| Formula | Symmetry | System | Method | Result | measured |
|---|---|---|---|---|---|
| rocksalt LiI | - | - | MACE-MPA-0+D3(BJ) (machine-learned potential) | volume per atom 26 Å^3/atom | volume = 27.00 Å³/atom (diffraction) |
| Pt3Pd4NiSi8 | Pm | +1.5% uniaxial strain along [100] | DFT (LDA) | DOS within ~0.4 eV of E_F 0.259 states/eV per atom; strain energy 1.860 meV per atom; uniaxial stress σ (positive in tension) 2.892 GPa | - |
| Mg4SeTe3 | P-4m2 | - | MACE-MPA-0 (machine-learned potential) | volume per atom 32 Å^3/atom | - |
| Cd3ZnTe4 | P3m1 | - | DFT (LDA) | theoretical energy band gap 0.6 eV | - |